Compound & Symmetry & Case & Theory & Result & lab value \\
\hline
ordered InSe0.25S0.75 & P-3m1 & P-3m1 order with 0% unlike pairs & r2SCAN+D3(BJ) & density 4.838 g/cm3; mean nearest-neighbour distance 2.552 Å; unit-cell edge length a 3.908 Å; unit-cell parameter c 32.93 Å & - \\
Zn3SSe2 & I-4m2 & - & DFT-PBEsol & density 5.016 g/cm3; mean nearest-neighbour distance 2.387 Å; unit-cell edge length a 3.923 Å; unit-cell parameter c 16.61 Å; mean Zn-site bond distance (CN = 4) 2.402 Å & - \\
TaRuN2 & P-6m2 & - & DFT-PBEsol & density 12.41 g/cm3; mean nearest-neighbour distance 2.166 Å; unit-cell edge length a 2.918 Å; unit-cell parameter c 5.627 Å; mean Ru-site bond distance (CN = 6) 2.256 Å & - \\
1T-TiSe2 & P-3m1 & - & PBE+D3(BJ) & density 5.549 g/cm3; mean nearest-neighbour distance 2.540 Å; unit-cell edge length a 3.482 Å; unit-cell parameter c 5.867 Å; mean Ti-site bond distance (CN = 6) 2.540 Å & density 5.26 g/cm³ (hexagonal), a = 3.54 Å (CdI2 type) \\
Pd3Fe & Fm-3m & - & DFT-PBE & density 10.46 g/cm3; mean nearest-neighbour distance 2.684 Å; unit-cell edge length a 6.198 Å; smallest separation between any palladium atom and another atom 2.684 Å & - \\
Y2FeAl3 & R-3m & - & DFT-PBE & density 4.517 g/cm3; mean nearest-neighbour distance 2.851 Å; unit-cell edge length a 5.532 Å; unit-cell parameter c 13.09 Å; mean Y-site bond distance (CN = 16) 3.243 Å & - \\
In4PAs3 & Pmm2 & - & DFT-PBEsol & density 5.390 g/cm3; mean nearest-neighbour distance 2.595 Å; unit-cell edge length a 4.270 Å; b 8.555 Å; unit-cell parameter c 6.029 Å; mean In-site bond distance (CN = 4) 2.615 Å & - \\
GeSn2C2 & R3m & - & rev-vdW-DF2 & density 6.384 g/cm3; mean nearest-neighbour distance 2.134 Å; unit-cell edge length a 3.147 Å; unit-cell parameter c 60.78 Å; average Sn-site bond length (first coordination sphere) 2.182 Å & - \\
tetragonal perovskite BaTiO3 & - & - & DFT-PBE & density 5.735 g/cm3; mean nearest-neighbour distance 2.093 Å; unit-cell edge length a 3.996 Å; unit-cell parameter c 4.227 Å; smallest separation between any titanium atom and another atom 1.815 Å & density 6000 kg/m³ (tetragonal), a = 3.995, c = 4.034 Å (tetragonal, 298 K) \\
Co2PtCu & Cm & - & DFT-PBEsol & density 12.97 g/cm3; mean nearest-neighbour distance 2.494 Å; unit-cell edge length a 8.451 Å; b 2.611 Å; unit-cell parameter c 4.448 Å; β angle of the conventional unit cell 100.9 deg & - \\
ordered InP0.25Sb0.75 & P-4m2 & - & DFT-PBEsol & density 5.515 g/cm3; mean nearest-neighbour distance 2.735 Å; unit-cell edge length a 4.499 Å; unit-cell parameter c 12.72 Å; mean P-site bond distance (CN = 4) 2.625 Å & - \\
BaSb2O6 & P-31m & - & DFT-PBE & density 5.399 g/cm3; mean nearest-neighbour distance 2.104 Å; unit-cell edge length a 5.387 Å; unit-cell parameter c 5.836 Å; mean Ba-site bond distance (CN = 6) 2.731 Å & a = 5.304, c = 5.76 Å (294 K, diffraction) \\